{"formula": "GaAl2B2As5", "sg": "R3m", "case": "(11-20) surface, 5.6 Å film", "xc": "DFT (PBEsol)", "workfunction [eV]": 5.08}
{"formula": "AgLa5Zn4", "case": "(110)-oriented slab, about 8 Å thick, with Au for the outermost Ag", "xc": "hybrid DFT (HSE06)", "theoretical band-gap energy [eV]": 0.00}
{"formula": "Mg6Ir2Ag", "sg": "P-3m1", "case": "(0001) surface, 8.5 Å film", "xc": "HSE12s", "remark": "doubtful: it includes the strain energy of another functional's geometry", "surface energy σ [J m⁻²]": 1.08}
{"formula": "AsIn6P5", "sg": "No. 5", "case": "(100)-oriented surface, 6.3 Å film", "xc": "DFT (r2SCAN)", "surface energy σ [J m⁻²]": 0.76}
{"formula": "CdS6Se2Zn7", "sg": "No. 156", "case": "V_Zn^0 defect (site 4 of 7), 48-atom cell", "xc": "DFT (r2SCAN)", "remark": "doubtful: the moment doesn't fit the electron count, so bands are partly filled on this k-mesh", "theoretical largest energy gap near the Fermi level [eV]": 1.702, "theoretical energy separation between the highest filled and lowest empty states [eV]": 0.000}
{"formula": "ScHfZn2", "sg": "P4/mmm", "case": "(110) surface, 6.9 Å film", "xc": "hybrid DFT (HSE06)", "theoretical band-gap energy [eV]": 0.00}
{"formula": "Y2C3N6", "sg": "C2/m", "xc": "PET-OMat-S (machine-learned potential)", "incompressibility [GPa]": 98}
{"formula": "BCPdY", "sg": "No. 129", "case": "(100)-oriented surface, 5.6 Å film", "xc": "BEEF-vdW", "workfunction [eV]": 4.07}
{"formula": "CuAsTe3", "sg": "Cmc21", "case": "(110) surface, 12.4 Å film", "xc": "DFT (PBEsol)", "workfunction [eV]": 4.60}
{"formula": "MnS2", "sg": "P63mc", "xc": "rev-vdW-DF2", "theoretical band-gap energy [eV]": 0.00, "experimental value": "MnS2 (Pa-3): band gap = 2.0 eV (approximate value quoted from Zhou et al.)"}
{"formula": "C5HfZr5", "sg": "No. 2", "case": "V_C^0 defect (site 2 of 3), 33-atom cell, from the pure elements", "xc": "r²SCAN+SOC", "remark": "doubtful: it includes the strain energy of another functional's geometry", "E_form [eV]": 1.51}
{"formula": "Cl6Cs2TiTl", "sg": "No. 148", "case": "Te_Cl defect, 1 in 18", "xc": "DFT (PBEsol)", "M_tot per cell [Bohr magnetons]": 2, "largest atomic spin magnetic moment [Bohr magnetons]": 0.728}
{"formula": "T′-La2CuO4", "sg": "I4/mmm", "case": "Au substituting for Cu, 1 in 5", "xc": "DFT (PBEsol)", "remark": "doubtful: the average over energy may be far from the value at the Fermi level itself, and can even change the other way", "density of electronic states g(E) within roughly 0.4 eV on either side of the Fermi level [states/eV per atom]": 0.143}
{"formula": "Co2W", "sg": "No. 227", "xc": "PBEsol+DMFT", "theoretical band-gap energy [eV]": 0.00}
{"formula": "Zr4PtCu", "sg": "P2/m", "xc": "DFT (PBEsol)", "cell volume per atom [Å^3/atom]": 19.1}
{"formula": "FePdSb4", "sg": "No. 14", "case": "(001)-oriented surface, 9.6 Å film", "xc": "DFT (r2SCAN)", "density of electronic states g(E) within roughly 0.2 eV on either side of the Fermi level [states/eV per atom]": 0.442}